Pb6O4(BO3)(NO3) (Pmmn): theory against experiment

### Volume
| source | value | notes |
|---|---|---|
| expt. | 17.03 Å³/atom | 293 K, diffraction |
| r²SCAN+rVV10 | 16.79 Å³/atom | calculated |